crystal; symmetry; case; lab value; method; result
ordered WS0.75Se1.25; No. 156; under uniaxial strain of +2.25% in the [0001] direction; -; r²SCAN+D3(BJ); cell volume per atom 19.9 A^3/atom
Cu2HgSiTe4; Aem2; -; -; DFT-LDA; "Hill-averaged shear modulus GH 23.60 GPa; VRH Young's modulus 62.51 GPa; highest zone-center phonon frequency of the computed cell 335.7 cm-1; ΔE relative to the I-42m configuration 21.22 meV atom⁻¹; ν (Hill average) 0.325; isotropic aggregate VP 3.700 km s⁻¹"
B2 RuAl; -; under uniaxial strain of -4.5% in the [001] direction; -; DFT-LDA; lowest zone-center optical phonon frequency (negative if imaginary) 324.8 cm-1
Ni6GaSi; P4/mmm; +1% uniaxial strain along [110]; -; DFT-LDA; cell volume per atom 10.4 A^3/atom
ordered Hf0.75Zr0.25O2; No. 38; +0.75% isotropic strain within the (001) plane; -; PET-OMat-S+D3(BJ) (machine-learned potential); cell volume per atom 11.2 A^3/atom
La3ReO8; No. 63; under uniaxial strain of +1% in the [100] direction; unstrained La3ReO8 (P21/m): volume 13.90 Å³/atom (diffraction); MACE-MPA-0+D3(BJ) (machine-learned potential); cell volume per atom 14.1 A^3/atom
ordered Hf0.5Zr0.5O2; No. 115; -; -; HSE06 hybrid DFT; calculated band-gap energy 5.97 eV
GeSi3O8; Cmmm; +1.5% biaxial strain in the (001) plane; -; DFT (PBEsol); cell volume per atom 8.4 A^3/atom
NaCuO; I4/mmm; -3.6% biaxial strain in the (001) plane; unstrained NaCuO (I4/mmm): volume 15.27 Å³/atom (diffraction); DFT (PBE); cell volume per atom 14.9 A^3/atom
WO3; P1; -0.75% biaxial strain in the (001) plane; -; BLYP; hole effective mass (harmonic mean over directions) 2.550 m_0
Li4AgCl5; No. 71; -; -; DFT (PBE); cell volume per atom 18.4 A^3/atom
FeCo5; No. 8; -; -; DFT (PBEsol); net magnetization 1.69 μB/atom
ZrTiVN3; P3m1; -1% biaxial strain in the (11-20) plane; -; MACE-MPA-0 (machine-learned potential); "energy difference ΔE with respect to the unstrained lattice 2.720 meV atom⁻¹; average in-plane normal stress (+ tensile, − compressive) -4.399 GPa"
In5Al2P2As5; R3m; -; -; GFN1-xTB (tight binding); cell volume per atom 25.4 A^3/atom
2H delafossite AuAlO2; -; -; -; DFT (PBE); lowest zone-center optical phonon frequency (negative if imaginary) 56.75 cm-1
Ti4ZrN5; R-3m; at 6 GPa; -; DFT (PBE); mean density of states in a window of roughly ±0.2 eV centred on EF 0.398 states/eV per atom